Computed values

Sb$_{8}$Te$_{3}$Se$_{9}$ (Pm), under uniaxial strain of +0.5% in the [010] direction / HSE06 hybrid DFT / calculated E$_{gap}$ 0.85 eV
InBi (F$\bar{4}$3m) / DFT (PBE) / Debye temperature from elastic constants 137.2 K [experiment: InBi (P4/nmm): Debye temperature 120 K (single crystal, calorimetric, adiabatic heat-pulse calorimetry)]
trigonal Mg$_{3}$As$_{2}$ / HSEsol / calculated E$_{gap}$ 1.49 eV [experiment: Mg3As2 (cubic, Ia-3): band gap 2.6 eV]
TiZr$_{2}$S$_{6}$, atomically thin sheet, uniaxially strained in-plane by -1.2%, normal to a shortest lattice vector / HSE03 / valence band maximum below the vacuum level 6.48 eV
θ-CuGa$_{2}$ (P4/mmm), -2.25% (001) biaxial strain, out-of-plane dimension fixed / DFT (PBEsol) / D(E) averaged from about 0.2 eV below to about 0.2 eV above E$_{F}$ 0.247 states/eV per atom / avg. Fermi velocity v$_{F}$ 11.01 10⁵ m/s / strain energy 10.47 meV atom⁻¹ / average in-plane normal stress (+ tensile, − compressive) -5.107 GPa
ZrNb$_{3}$C$_{4}$ (R$\bar{3}$m) / vdW-DF / D(E) averaged from about 0.2 eV below to about 0.2 eV above E$_{F}$ 0.354 states/eV per atom
BiSb3S6 (R3m) / PBE+D3(BJ) (remark: doubtful: the gap is so narrow that the bands may be inverted) / electron band mass 0.20 m0
hcp Nb / PET-OMAD-S (machine-learned potential) / volume 18.0 A^3/atom [experiment: Nb (Im-3m): volume 18.56 Å³/atom (diffraction)]
NaNiSe2 (C2/c), +1% biaxial strain in the (001) plane / DFT (PBE) / D(E) averaged from about 0.2 eV below to about 0.2 eV above E$_{F}$ 0.801 states/eV per atom / strain energy 0.768 meV atom⁻¹ / average in-plane normal stress (+ tensile, − compressive) 0.503 GPa
KCrS$_{2}$ (R$\bar{3}$m), -3.6% (0001) biaxial strain, out-of-plane dimension fixed / DFT-LDA / calculated E$_{gap}$ 0.56 eV
Ba$_{2}$FeTaO$_{6}$ (P4/mmm), under uniaxial strain of +1.2% in the [100] direction / DFT (PBE) (remark: not the ground state) / D(E) averaged from about 0.2 eV below to about 0.2 eV above E$_{F}$ 0.234 states/eV per atom / electron spin polarization in an energy window around E$_{F}$ -57.77 % / maximum atom-resolved spin moment 3.596 μ_B / strain energy 1.296 meV atom⁻¹ / uniaxial normal stress (compression negative) 2.692 GPa
Cu6GaSn (Pmm2), +1.6% biaxial strain in the (001) plane, other dimensions held / DFT (PBEsol) (remark: doubtful: the k-mesh, or the interpolation on it, may be too coarse) / D(E) averaged from about 0.2 eV below to about 0.2 eV above E$_{F}$ 0.294 states/eV per atom
NaCdP (P6$_{3}$mc) / HSE06@PBE / calculated E$_{gap}$ 0.79 eV
B$_{2}$Al$_{5}$As$_{5}$Sb$_{2}$ (R3m) / PET-OMAD-S (machine-learned potential) / volume 21.4 A^3/atom
GeC$_{7}$ (P$\bar{4}$3m) / GFN1-xTB (tight binding) / bulk modulus B$_{0}$ 383 GPa
W3MoS5Se3 (Pm), at 8 GPa / DFT-LDA / reciprocal of the direction-averaged inverse hole effective mass 0.620 m0